Computed values

DFT-HSE06 gives a (100)-oriented tetragonal Fe₄RhPd₄ surface (I4/mmm) (d_slab = 7.9 Å) a theoretical VBM–CBM gap of 0.0 eV.
optPBE-vdW predicts that a (101̄0)-oriented rhombohedral MgScPd₄Ga₂ surface (R3̄m) (d_slab = 5.1 Å) (remark: doubtful: it includes the strain energy of another functional's geometry) has a surface energy γ of 1.2 J/m^2.
DFT (LDA) predicts that a (110)-oriented orthorhombic ScNbCo₂Sb₂ surface (Pmn2₁) (d_slab = 11.3 Å) (remark: doubtful: the gap is so narrow that the bands may be crossed or inverted) has a theoretical VBM–CBM gap of 0.1 eV.
Experiment gives undoped BaZr0.5Sn0.5O3 (alloy, Pm-3m) a band gap of 4.2 eV (UV-vis diffuse reflectance at room temperature). DFT-PBEsol predicts that substitutional gallium on the tin site (Ga(Sn)) in cubic Ba₂ZrSnO₆ (Fm3̄m) (1 out of 4) has a theoretical widest DOS gap near the Fermi level E_F of 4.171 eV and a theoretical occupied-unoccupied gap of 0.000 eV.
PET-MAD-S 1.6+D3(BJ) (machine-learned potential) gives a neutral Se-on-S antisite (site 1 of 3) in Hf2SnS3Se3 (P3m1) (63-atom cell, from the pure elements) a defect formation enthalpy ΔH_f of 0.5 eV.
As measured, undoped In2Ge2O7 (C2/m) has a band gap of 4.43 eV. DFT-HSE06 gives substitutional bismuth on the indium site (Bi(In)) in tetragonal In₂Ge₂O₇ (I4₁/amd) (1 out of 8) a theoretical widest DOS gap near the Fermi level E_F of 2.855 eV and a theoretical occupied-unoccupied gap of 2.855 eV.
PET-OMat-S (machine-learned potential) gives substitutional chromium on the platinum site (Cr(Pt)) in rhombohedral PtTe (R3̄m) (1 out of 14) (remark: doubtful: it includes the strain energy of another functional's geometry) an energy of substitution of 1.1 eV.
WC gives substitutional niobium on the vanadium site (Nb(V)) in orthorhombic TiV₂Si₆ (C222) (1 out of 8) (remark: doubtful: it includes the strain energy of another functional's geometry) an energy of substitution of -0.2 eV.
AM05 predicts that tetragonal OsIn₃ (P4₂/mnm) has a formation energy from the elements of 0.0 eV atom⁻¹.
PET-MAD-S 1.6 (machine-learned potential) predicts that a neutral germanium vacancy defect (Vac(Ge)) (site 1 of 3) in orthorhombic Sr₂Ir₃AgGe₄ (C222) (pure-element reservoirs, 30-atom supercell) has a defect formation enthalpy ΔH_f of 2.2 eV.
N12 predicts that a (110)-oriented orthorhombic InGaNAs surface (Pmc2₁) (d_slab = 9.9 Å) (remark: doubtful: it includes the strain energy of another functional's geometry) has a surface energy γ of 0.5 J/m^2.
DFT (LDA) gives a neutral carbon-on-nitrogen antisite (C(N)) in triclinic Ti₆CN₂O₃ (P1̄) (pure-element reservoirs, 36-atom supercell) (remark: doubtful: it includes the strain energy of another functional's geometry) a defect formation enthalpy ΔH_f of 2.2 eV.
PET-OMat-S (machine-learned potential) gives orthorhombic Cs₄CuAgNb₂S₈ (F222) a modulus of rigidity (Hill average) of 7.33 GPa, a VRH Young's modulus of 18.95 GPa, a highest Gamma-point phonon wavenumber of the calculated cell of 426.0 cm^-1, an energy relative to the composition-weighted average of Cs₂AgNbS₄ and Cs₂CuNbS₄ in their Fddd forms of 5.784 meV/atom, a Poisson's ratio (Hill) of 0.293 and a polycrystalline longitudinal sound velocity of 2.649 km/s.
DFT-PBEsol gives a (11-20) film of KZnP (about 8 Å thick, with Na for the outermost K) a valence band maximum below the vacuum level of 4.7 eV.
PBEsol+DMFT predicts that a neutral platinum-on-cobalt antisite (Pt(Co)) in cubic NbCo₄Pt (F4̄3m) (periodic cell with 24 atoms) has a max. long-lived d moment (PM state) of 0.640 Bohr magnetons and a maximum short-time (τ = 0) d-shell moment of 1.745 Bohr magnetons.
DFT-r2SCAN predicts that a neutral Pd vacancy in MoPd2 (I4/mmm) (27-atom cell, Pd-rich) has a defect formation enthalpy ΔH_f of 2.1 eV.
DFT-PBEsol gives a neutral ruthenium-on-silicon antisite (Ru(Si)) (11-fold site) in trigonal Ru₂Ni₅Ge₂Si₂ (P3m1) (pure-element reservoirs, 33-atom supercell) a defect formation enthalpy ΔH_f of 2.7 eV.
DFT-PBEsol gives substitutional indium on the germanium site (In(Ge)) in rhombohedral Mg₂YCu₂Ge₂ (R3̄m) (1 out of 8) a mean density of states in a window of roughly ±0.4 eV centred on E_F of 0.244 states/eV per atom.
DFT-PBEsol predicts that substitutional cadmium on the copper site (Cd(Cu)) (site 2 of 2) in trigonal Co₇Ag₅Cu₂ (P3m1) (25% Cd doping) has a cell length a of 2.654 angstrom, a cell length c of 30.32 angstrom, an average of the 12 shortest interatomic distances from the doping site of 2.788 angstrom and a volume change per atom of 2.058 %.
r2SCAN+SOC gives a (001)-oriented tetragonal TaRh₂ surface (I4₁/amd) (d_slab = 12.0 Å) a workfunction of 4.8 eV.
SevenNet-0 (machine-learned potential) gives rhombohedral Ba₂NiZn (R3m) a bulk modulus B_0 of 15 GPa.
DFT-r2SCAN gives Bi substituting for Hg (site 1 of 2) in AgHg2BSe4 (I-4) (1 in 8) a cell length a of 5.928 angstrom, a cell length c of 11.28 angstrom, an average of the 4 shortest interatomic distances from the doping site of 2.838 angstrom and a volume change per atom of 2.665 %.
DFT-HSE06 gives substitutional potassium on the cesium site (K(Cs)) in orthorhombic Cs₂CdPb (Cmcm) (6.25% K doping) a cell length a of 12.15 angstrom, a unit-cell parameter b of 8.986 angstrom, a cell length c of 7.125 angstrom, an average of the 15 shortest interatomic distances from the doping site of 4.360 angstrom and a volume change per atom of -1.053 %.
DFT-HSE06 gives a (001)-cut slab of Zr₃NbBi (roughly 11 angstroms thick, using the ordered phase's crystallographic axes) a workfunction of 4.2 eV.
DFT-HSE06 gives a (112̄0)-oriented rhombohedral ordered K₀.₈Na₀.₂At surface (R3̄m) (d_slab = 7.5 Å) an electron affinity of 2.1 eV.
DFT-r2SCAN gives ScCoFeGe2 (I-4m2) a cell length a of 3.885 angstrom and a cell length c of 9.714 angstrom.
DFT-HSE06 predicts that a (101̄1)-oriented rhombohedral Y₂Pd₆B surface (R3̄m) (d_slab = 9.7 Å) has a workfunction of 4.4 eV.
r2SCAN+SOC gives Ir14PtAl3 (Cmmm) (middle pair) a mean density of states in a window of roughly ±0.4 eV centred on E_F of 0.806 states/eV per atom.
DFT-r2SCAN gives a (001)-cut slab of La₃Ni₃Ge₂ (thickness ≈ 8 Å, indices referred to the ordered cell, Sc substituted for the outermost La) a mean density of states in a window of roughly ±0.2 eV centred on E_F of 1.149 states/eV per atom.
DFT-HSE06 predicts that tetragonal AgGaS₂ (I4/mcm) has a median optical excitation energy of 6.446 eV.
HSE12 gives monoclinic Ti₄Ge₂SnPb (P2/m) (remark: doubtful: the cells may differ in a second way, such as a distortion that only some of them made, so their differences needn't come from the stated change) a mean density of states in a window of roughly ±0.4 eV centred on E_F of 0.306 states/eV per atom.
MACE-MPA-0 (machine-learned potential) gives orthorhombic SrCaPd₂P₂ (Pmm2) a θ_D from the mean sound velocity of 298.8 K.